DFT results

| Crystal | Space group | Case | Method | Remark | Result | measured |
|---|---|---|---|---|---|---|
| MnCd<sub>8</sub>Ge<sub>7</sub>P<sub>16</sub> | #82 | - | r2SCANh | - | net magnetization 0.09 Bohr magnetons per atom | - |
| MgHfN<sub>2</sub> | #141 | substitutional lithium on the magnesium site | the study of a defect (r2SCAN, against HSE06's band edges) | - | dopant E<sub>form</sub> (mid-gap Fermi level) 0.98 eV | - |
| La<sub>2</sub>Ni<sub>4</sub>GeSb<sub>3</sub> (112) | #99 | - | DFT-r2SCAN | on the NiGe side of (112), with the saddle 0.31 eV below the gas | r2SCAN activation energy for H<sub>2</sub>O dissociation from the gas phase 0.00 eV | - |
| Sr<sub>2</sub>CoRu<sub>3</sub>Si<sub>4</sub> | #115 | - | DFT-r2SCAN | - | bulk modulus 83 GPa | - |
| BaThN<sub>2</sub> | #166 | - | r2SCAN+rVV10 | - | theoretical minimum vertical gap between the valence and conduction bands 0.22 eV | - |
| MoSeS | #62 | - | r2SCAN+D4 | - | net magnetization 0.00 Bohr magnetons per atom | - |
| MgPdTe | F-43m | (110) surface | DFT-r2SCAN | - | adsorption energy of intact H<sub>2</sub>O (r²SCAN) -0.96 eV | - |
| Tm2S3 | P21/m | As on S's site | the study of a defect (r2SCAN, against HSE06's band edges) | - | defect formation energy E<sub>f</sub> (E<sub>F</sub> at midgap, most favorable chemical potentials) 1.11 eV | - |
| VMnP2 | Pmc21 | - | DFT-r2SCAN | - | atomic volume 13.9 Å3/atom | - |
| Hf<sub>6</sub>C<sub>5</sub>O | #12 | - | DFT-r2SCAN | - | theoretical VBM–CBM gap 0.00 eV | - |
| Ti<sub>4</sub>NiAg | #123 | - | r2SCAN+rVV10 | the magnetic order is undecided | maximum magnetic moment on an individual atom 0.27 Bohr magnetons; J<sub>s</sub> 0.00 T; abs(P(E<sub>F</sub>)) 0.00 %; energy gain of the FM state over the most stable alternative spin configuration -2 meV per magnetic atom | - |
| Bi<sub>8</sub>CuAl<sub>7</sub>(BO<sub>3</sub>)<sub>16</sub> | #1 | - | DFT-r2SCAN | - | mass density 4.45 g/cm3; E<sub>hull</sub> (compound itself excluded from the hull) 43 meV atom⁻¹; atomization energy per atom 5.89 eV atom⁻¹ | - |
| HfTi<sub>2</sub>C<sub>3</sub> (010) | #71 | - | DFT-r2SCAN | - | specific surface energy 1.76 J/m² | - |
| V<sub>15</sub>RuP<sub>64</sub> | #5 | - | DFT-r2SCAN | - | bulk modulus 87 GPa | - |
| CuAlTeSe | Cc | (010) surface | HSE06, as a correction to r2SCAN | - | electron affinity (EA) from the HSE06 hybrid functional 3.60 eV; ionisation energy (IE) of the most stable crystal face calculated with HSE06 5.78 eV | - |
| Mn<sub>5</sub>SnCl<sub>12</sub> | #12 | - | r2SCAN+U+rVV10 | - | bulk modulus 23 GPa | - |
| CuPtPS<sub>2</sub> | #36 | - | DFT-r2SCAN | - | atomic volume 16.6 Å3/atom | - |
| BaCuSn3 | I4mm | - | r2SCAN+rVV10, Reuss's bound at 300 K | - | r2SCAN-calculated K<sub>Reuss</sub> at 300 K 52.3 GPa | - |
| Pt<sub>5</sub>ZnAl<sub>2</sub> (221) | #65 | slab: large | RPBE | - | adsorption energy of atomic fluorine at the GGA-RPBE level -0.842 eV | - |
| AlSiS | R-3m | - | r2SCAN+D4 | - | G 26 GPa; Young's modulus of elasticity 64 GPa | - |
| MgTi<sub>4</sub>N<sub>5</sub> | #71 | - | DFT-r2SCAN | 100% if the elements aren't told apart | relative area of the most exposed facet family in the Wulff construction 67 % | - |
| Ca4AgIn12 | Im-3m | - | DFT-r2SCAN | - | net magnetization 0.00 Bohr magnetons per atom | - |
| Na<sub>2</sub>Ti<sub>2</sub>Sb<sub>2</sub>O | #139 | - | r2SCAN+rVV10 | - | atomic volume 20.2 Å3/atom | volume 20.40 Å³/atom (diffraction) |
| monoclinic AlNbO<sub>4</sub> | - | - | DFT-r2SCAN | - | atomic volume 11.8 Å3/atom | - |